With r²SCAN, we obtain for LaFeAsO (P4/nmm) a site magnetic moment (max.) of 2.91 μB, a magnetic polarization J of 0.00 T and a min(E_non-FM) − EFM of -332 meV per magnetic atom. In the lab, it shows an ordered moment of 0.6 μB (for Fe, neutron powder diffraction).
With r2SCAN+D4, we obtain for Al1 Bi3 O6 (R-3) a calculated band gap Eg of 1.8 eV.
With r²SCAN, we obtain for Sr2Pd3O4Cl2 (I4/mmm) a formation energy of -1.5 eV/atom.
With PBEsol+DMFT at 600 K with a fixed double counting, paramagnetic, we obtain for Bi2 Li1 Mn1 Ti4 (I4/mcm) (double counting: fixed, kelvin: 600) a PM-state E_gap (DMFT) of 0.0 eV, a DMFT quasiparticle mass enhancement m*/mb of 1.5, a DMFT-calculated electronic heat capacity coefficient per f.u. of 30.4 mJ/(mol K²), a max. long-lived local moment mz (DMFT, PM phase) of 0.7 μB and a largest DMFT instantaneous on-site magnetic moment (z component) of 2.14 μB.
Calculations on Co1 Cu1 F6 (C2/m) with r2SCAN+U yield a site magnetic moment (max.) of 3.06 μB, a magnetic polarization J of 0.24 T and a min(E_non-FM) − EFM of -200 meV per magnetic atom.
With r²SCAN, we obtain for Ag2 Se1 (P6222) a ρ_calc of 8.57 g/cm^3, an energy above the convex hull of competing phases of 100 meV per atom, a cohesion energy of 2.79 eV/atom and an electronic density of states at the Fermi level N(EF) of 0.18 per eV per atom. Experiment gives Ag2 Se1 (P212121) a cohesive energy of 2.91 eV per atom (heats of formation). Experiment gives Ag2 Se1 (orthorhombic, P212121) a density of 8.2 g/cm³.
Calculations on As1 Co1 Fe1 (P-62m) with r²SCAN yield a ρ_calc of 8.43 g/cm^3, an energy above the convex hull of competing phases of 201 meV per atom, a cohesion energy of 4.12 eV/atom and an electronic density of states at the Fermi level N(EF) of 0.28 per eV per atom.
With r2SCAN+rVV10, we obtain for Cs7 Rb2 Te10 (P2/m) a cell volume per atom of 44 Å3/atom.
Calculations on Ag1 Cs1 O1 (Cmcm) with AFQMC on cohesion (with the RPA's size correction) yield a cohesive energy from auxiliary-field quantum Monte Carlo of 2.92 eV/atom and a ratio of the correlation contribution to the total cohesive energy of 63 %.
Calculations on alpha-SrSi2 with r²SCAN yield a cell volume per atom of 23 Å3/atom. Experiment gives it a volume of 23.26 Å³/atom (diffraction).
With r2SCAN+rVV10, we obtain for Be2 Ni3 Sb2 (R-3m) a cell volume per atom of 14 Å3/atom.
With r²SCAN, we obtain for B20 CrGe (P213) (spin polarization neglected) a formation energy of 0.2 eV/atom.
With PBE, we obtain for KAuBr4 (I4/mcm) a magnetic moment of 0.0 μ_B/atom.
Calculations on P1 Pt5 Sc1 (P4/mmm) with r²SCAN yield a cell volume per atom of 16 Å3/atom.
Calculations on BiVO4 (P21/m) with PBE yield a cell volume per atom of 14 Å3/atom. Measurements on BiVO4 (Pbcn) find a volume of 13.51 Å³/atom (diffraction).
Calculations on Be4 C1 Mg1 N2 (R-3m) with r²SCAN yield a ρ_calc of 2.86 g/cm^3, an energy above the convex hull of competing phases of 13 meV per atom and a cohesion energy of 5.12 eV/atom.
With r²SCAN, we obtain for Nd2CuO4-type La2PdO4 a ρ_calc of 7.16 g/cm^3, an energy above the convex hull of competing phases of 41 meV per atom, a cohesion energy of 6.15 eV/atom and an electronic density of states at the Fermi level N(EF) of 0.39 per eV per atom. Experimentally, La2PdO4 (I4/mmm) has a density of 7.177 g/cm³ (powder, X-ray).
Calculations on KAuO2 (Cmcm) with r2SCAN+rVV10 yield a ρ_calc of 6.81 g/cm^3, an energy above the convex hull of competing phases of 26 meV per atom and a cohesion energy of 3.53 eV/atom. When KAuO2 (Pmmm) is measured, the density is 7.06 g/cm³ (X-ray powder diffraction).
Calculations on Ca1 Tl3 (Pm-3m) with r²SCAN yield a formation energy of -0.3 eV/atom.
Calculations on SrCO3 (P213) with r²SCAN yield a formation energy of -2.4 eV/atom. As measured, SrCO3 (Pnma) has a formation enthalpy of -1220.1 kJ/mol, or -2.5291 eV/atom (298 K).
Calculations on α-FeF3 (double counting: following, kelvin: 600) with PBEsol+DMFT at 600 K, paramagnetic yield a PM-state E_gap (DMFT) of 5.6 eV, a max. long-lived local moment mz (DMFT, PM phase) of 4.8 μB and a largest DMFT instantaneous on-site magnetic moment (z component) of 4.82 μB.
With r²SCAN, we obtain for FeNbMoO7 (P63) a ρ_calc of 3.03 g/cm^3 and a cohesion energy of 5.88 eV/atom.
Calculations on Co4MnSe4 (P-42m) with r²SCAN yield a site magnetic moment (max.) of 4.00 μB, a magnetic polarization J of 0.33 T, a magnitude of the spin polarization at the Fermi level of 100 % and a min(E_non-FM) − EFM of -97 meV per magnetic atom.
With r2SCAN+rVV10, we obtain for As1 Cs1 F6 (R-3m) a ρ_calc of 4.00 g/cm^3, an energy above the convex hull of competing phases of 7 meV per atom and a cohesion energy of 3.85 eV/atom.